Crystal & Space group & System & Theory & Mean atomic volume [Å^3/atom] & lab value \\
\hline
tetragonal CdSb$_{2}$ & I4$_{1}$22 & - & HSE06 & 32.0 & - \\
AuNCO & P21/m & - & r2SCAN+D3(BJ) & 15.1 & - \\
hexagonal diamond tin & - & (0001) in-plane biaxial strain of -1% & MACE-MPA-0 (machine-learned potential) & 35.1 & unstrained Sn (I41/amd): volume 27.05 Å³/atom (diffraction) \\
Ru2Pt & P-6m2 & - & vdW-DF3-opt1 & 14.1 & - \\
orthorhombic Sc$_{3}$As$_{2}$S & Immm & under 15 GPa & LDA & 16.4 & - \\
TiMoSi3C5 & P3m1 & +1% biaxial strain in the (0001) plane & PBEsol & 11.5 & - \\
Ti$_{2}$ZnN MAX phase & - & -1.2% strain applied along the [1-100] axis & r²SCAN & 12.9 & - \\
hexagonal La$_{2}$Ni$_{3}$Ge & P-6m2 & (0001) in-plane biaxial strain of +0.5% & MS0 & 19.7 & - \\
Ni2In-type magnesium silicide & - & - & r2SCAN+rVV10 & 19.4 & Mg2Si (Fm-3m): volume 21.22 Å³/atom (diffraction) \\
rhombohedral Cd$_{4}$HgTe$_{5}$ & R3m & - & MACE-MPA-0 (machine-learned potential) & 36.9 & - \\
wurtzite indium(III) nitride & P6$_{3}$mc & -2.4% strain applied along the [11-20] axis & PBEsol & 15.3 & unstrained InN (P63mc): volume 15.39 Å³/atom (diffraction) \\
cubic MgTaF$_{6}$ & Fm-3m & - & PBEsol & 15.5 & - \\